DFT (LDA) predicts that Ag2AlBS4 [I-4] (remark: doubtful: it includes the strain energy of another functional's geometry) has a heat of formation of -0.58 eV per atom.
hybrid DFT (HSE06) gives GaMgRu [No. 107] a heat of formation of -0.34 eV per atom.
DFT (r2SCAN) predicts that Ag$_2$In [No. 63] (remark: doubtful: the k-mesh, or the interpolation on it, may be too coarse) has a lowest zone-center optical phonon frequency (negative if imaginary) of 62.37 cm-1.
HISS+SOC gives ordered BiTe$_{1.5}$S$_{0.5}$ [No. 1] a calculated band-gap energy of 0.16 eV.
hybrid DFT (HSE06) gives AlSbO2 [C2/m] a density of states within about 0.4 eV of the Fermi energy of 0.125 states/eV per atom and a highest phonon frequency at q = 0 for the cell used in the calculation of 637.1 cm-1.
PET-OMat-S (machine-learned potential) gives CdGa$_4$O$_8$Zn [No. 216] a lattice thermal conductivity at 300 K, averaged over x, y and z of 7.942 W/m-K and a mean phonon thermal conductivity κ$_{ph}$ at 300 K, excluding phonon-isotope scattering of 8.021 W/m-K.
DFT (r2SCAN) predicts that GePbSi$_2$Sn$_4$ [No. 8] (+3% biaxial strain in the (001) plane) has a lowest zone-center optical phonon frequency (negative if imaginary) of 28.90 cm-1.
PET-MAD-S 1.6+D3(BJ) (machine-learned potential) predicts that AsBa$_4$ClSe$_2$ [No. 10] has a Hill-averaged shear modulus G$_H$ of 21.76 GPa, a VRH Young's modulus of 54.15 GPa, a Poisson's ratio (Voigt–Reuss–Hill average) of 0.244, a polycrystalline longitudinal elastic wave velocity v$_l$ of 3.683 km s⁻¹, a polycrystalline shear wave velocity of 2.143 km s⁻¹ and a θ$_D$^el of 214.7 K.
PET-OMat-S (machine-learned potential) gives O$_3$TiV [No. 161] (remark: not the ground state) a volume of 10.9 A^3/atom.
DFT (LDA) predicts that Ca$_2$I$_6$Pb [No. 12] has a calculated band-gap energy of 2.79 eV.
DFT (LDA) predicts that Ga$_2$KRbTe$_4$ [No. 97] has a polycrystalline longitudinal elastic wave velocity v$_l$ of 2.903 km s⁻¹, a polycrystalline shear wave velocity of 1.677 km s⁻¹ and a θ$_D$^el of 176.9 K.
DFT (r2SCAN) gives β-erbium dihydride [No. 225] (-1% biaxial strain in the (110) plane) a volume of 11.2 A^3/atom. As measured, unstrained ErH2 (Fm-3m) has a volume of 11.20 Å³/atom (diffraction).
GFN1-xTB (tight binding) gives Pt$_3$Se$_{10}$SnZr [No. 156] (at 3 GPa) a volume of 19.3 A^3/atom.
vdW-DF3-opt1 predicts that Y4Au3Cd [P4/mmm] has a density of states within about 0.2 eV of the Fermi energy of 0.701 states/eV per atom.
hybrid DFT (HSE06) gives In3BN2P2 [P-4m2] (-1.5% biaxial strain in the (001) plane) a lowest zone-center optical phonon frequency (negative if imaginary) of 73.51 cm-1.
hybrid DFT (HSE06) gives BaMgTe$_2$ [No. 160] a calculated E$_g$^dir of 2.357 eV.
DFT (r2SCAN) gives Cr$_2$Ru [No. 227] a volume of 12.1 A^3/atom.
PET-MAD-S 1.6 (machine-learned potential) gives CuPd$_3$W$_2$ [No. 25] a Hill-averaged shear modulus G$_H$ of 94.66 GPa, a VRH Young's modulus of 248.9 GPa, a Poisson's ratio (Voigt–Reuss–Hill average) of 0.315, a polycrystalline longitudinal elastic wave velocity v$_l$ of 4.944 km s⁻¹, a polycrystalline shear wave velocity of 2.569 km s⁻¹ and a θ$_D$^el of 351.2 K.
hybrid DFT (HSE06) predicts that AgI$_6$LaLi$_2$ [No. 164] (remark: without LO-TO splitting) has an ω$_{max}$(Γ) of 309 cm-1.
DFT-PBEsol gives W3Pt6CoCu2 [Cmmm] a heat of formation of -0.21 eV per atom.
DFT-PBEsol gives AgGaTi [No. 129] (remark: without LO-TO splitting) an ω$_{max}$(Γ) of 244 cm-1.
DFT-PBEsol gives MgNaAgSnS4 [I-4] (+1.6% uniaxial strain along [001]) (remark: without LO-TO splitting) an ω$_{max}$(Γ) of 343 cm-1.
DFT (r2SCAN) gives molybdenum phosphide [No. 187] (+0.5% biaxial strain in the (0001) plane) a volume of 14.5 A^3/atom. Experiment gives unstrained MoP (P-6m2) a volume of 14.35 Å³/atom (diffraction).
rev-vdW-DF2 predicts that Au$_2$BaGaGe [No. 119] (-0.75% biaxial strain in the (110) plane) has a density of states within about 0.2 eV of the Fermi energy of 0.472 states/eV per atom, an elastic strain energy of 0.546 meV atom⁻¹ and an average of the two in-plane principal stresses (tension taken as positive) of -0.504 GPa.
DFT (r2SCAN) predicts that zirconium(IV) nitride [No. 166] (+1.6% biaxial strain in the (0001) plane, other dimensions held) has an elastic strain energy of 10.74 meV atom⁻¹ and an average of the two in-plane principal stresses (tension taken as positive) of 8.775 GPa.
DFT-PBEsol predicts that LaRu2Ga2 [I4/mmm] has a volume of 18.3 A^3/atom.
DFT (r2SCAN) predicts that Ge$_2$La$_6$S$_3$Se [No. 5] has a heat of formation of -1.99 eV per atom.
BEEF-vdW predicts that HfSnPtS6 [P312] has a heat of formation of -0.76 eV per atom.
r²SCAN+SOC predicts that In4AsPSb2 [Cm] (+3.6% shear strain between [010] and [100]) has an elastic strain energy of 2.512 meV atom⁻¹ and a σ$_{shear}$ of 0.724 GPa.
MACE-MPA-0 (machine-learned potential) predicts that OP$_4$Pd$_2$S$_{11}$ [No. 3] has a Hill-averaged shear modulus G$_H$ of 10.97 GPa, a VRH Young's modulus of 28.45 GPa, a highest phonon frequency at q = 0 for the cell used in the calculation of 646.7 cm-1, a Poisson's ratio (Voigt–Reuss–Hill average) of 0.297, a polycrystalline longitudinal elastic wave velocity v$_l$ of 3.591 km s⁻¹ and a polycrystalline shear wave velocity of 1.929 km s⁻¹.
DFT (r2SCAN) gives PbS$_5$Sn$_4$ [No. 12] a heat of formation of -0.47 eV per atom.
hybrid DFT (HSE06) predicts that AsLiNa$_2$Se$_4$ [No. 82] has a calculated E$_g$^dir of 1.904 eV.